1. orthorhombic NiAg5 in Cmmm: SevenNet-l3i5 (machine-learned potential) wavenumber of the lowest-lying optical phonon at the Brillouin zone centre (negative if imaginary) 92.83 1/cm
2. orthorhombic In2GaBP4 in Pmm2: GGA-PBEsol calculated band gap Eg 0.42 eV
3. monoclinic Li5AgO4 in C2/m: GGA-PBEsol (remark: doubtful) direction-averaged hole mass mh (harmonic mean) 3.972 m_e
4. B1 YAs: MACE-MPA-0 (machine-learned potential) V/N 24.9 Å^3/atom [observed: volume 24.21 Å³/atom (diffraction)]
5. rhombohedral COTe in R3m, +2% axial strain along [11-20] at fixed cross-section: optB88-vdW (remark: doubtful) direction-averaged hole mass mh (harmonic mean) 1.560 m_e
6. rhombohedral ordered GaSe0.5S0.5 in R3m: PBEsol+D3 ΔHf -0.67 eV atom⁻¹
7. triclinic C10H10Br2N2 in P-1, at 2 GPa: HISS calculated minimum direct band gap 2.339 eV
8. tetragonal Fe2Rh4InGa in P4/mmm: SevenNet-l3i5 (machine-learned potential) wavenumber of the lowest-lying optical phonon at the Brillouin zone centre (negative if imaginary) 87.20 1/cm
9. monoclinic Sr2CdO2I2 in C2/m: vdW-DF3-opt2 V/N 25.4 Å^3/atom
10. cubic RhNi7 in Fm-3m: MACE-MPA-0 (machine-learned potential) V/N 11.4 Å^3/atom
11. tetragonal LiBSe2 in I-42d: HSE06 hybrid DFT electron effective mass 0.39 m_e
12. orthorhombic UCdO4 in Cmmm, +2.4% axial strain along [001] at fixed cross-section: GGA-PBEsol wavenumber of the lowest-lying optical phonon at the Brillouin zone centre (negative if imaginary) 100.5 1/cm, mean clamped-ion dielectric constant 5.445, n∞ (orientational average) 2.333
13. hexagonal ScHf3C2Te2 in P-6m2: GGA-PBEsol DOS within ~0.4 eV of EF 0.320 states/eV per atom, total energy with respect to the P3m1-ordered phase -0.712 meV atom⁻¹
14. BaBiPO6 in P312: r2SCAN meta-GGA ΔHf -1.96 eV atom⁻¹
15. Fe2Rh5Cu in I4/mmm: PET-OMat-S (machine-learned potential) V/N 13.5 Å^3/atom
16. monoclinic Mo6C5 in C2/m: r2SCAN meta-GGA Debye temperature from elastic wave velocities 514.0 K
17. tetragonal MnFe4Co2Pd in I4/mmm: rVV10 net magnetic moment μ 2.17 μB/atom
18. tetragonal Mo2Au in I4/mmm, at 15 GPa: GGA-PBEsol V/N 14.9 Å^3/atom
19. orthorhombic HfZr2VS8 in C222: HSEsol largest single-site spin moment (m_max) 1.278 μ_B
20. B2AsSb in R3m: HSE06 hybrid DFT V/N 15.7 Å^3/atom
21. orthorhombic Sr4Rh3P in Pmm2: HSE06 hybrid DFT calculated band gap Eg 0.00 eV
22. orthorhombic Pb3CdSe4 in Amm2, at 3 GPa: TASK optical transition energy (median) 3.905 eV
23. triclinic UNi2P2O10 in P-1: GGA-PBEsol density ρ 5.240 g/cm3, mean nearest-neighbor separation 1.683 Å, lattice parameter a 5.096 Å, b 5.572 Å, lattice parameter c 7.362 Å, mean bond length between the Ni site and its 4 nearest neighbours 2.035 Å
24. orthorhombic CaN6 in Fddd, -1.2% (100) biaxial strain: r2SCAN meta-GGA (remark: doubtful) direction-averaged hole mass mh (harmonic mean) 5.144 m_e
25. cubic Zr3Pd in Pm-3n: r2SCAN meta-GGA density ρ 7.700 g/cm3, mean nearest-neighbor separation 2.817 Å, lattice parameter a 5.473 Å, mean bond length between the Zr site and its 14 nearest neighbours 3.180 Å
26. monoclinic Na2PbGe2Te4 in C2/m: SevenNet-0 (machine-learned potential) (remark: without LO-TO splitting) ω_max(Γ) 146 1/cm
27. Co3AgCu2 in P3m1: EAM (force field) (remark: without LO-TO splitting) ω_max(Γ) 285 1/cm
28. tetragonal Co3Ni2 in P4/mmm, +0.75% (110) biaxial strain: MEAM (force field) strain energy per atom 1.075 meV atom⁻¹, average in-plane stress (σxx + σyy)/2 (tensile > 0) 2.066 GPa
29. cubic AlYCu2 in Fm-3m, keeping the AlYAg2 lattice: AM05 DOS within ~0.2 eV of EF 0.451 states/eV per atom, mean magnitude of the group velocity on the Fermi surface 6.000 10⁵ m/s
30. hexagonal W3Se2Te4 in P-6m2, +2% biaxial strain parallel to (0001), zero out-of-plane strain: N12-SX calculated band gap Eg 0.44 eV
31. Ti2Ru7 in Fmmm, +0.5% uniaxial strain along [001]: r2SCAN+SOC DOS within ~0.2 eV of EF 1.205 states/eV per atom
32. orthorhombic SnBr2 in Pnma, -1.5% [001] uniaxial strain: rSCAN (remark: doubtful) direction-averaged hole mass mh (harmonic mean) 0.805 m_e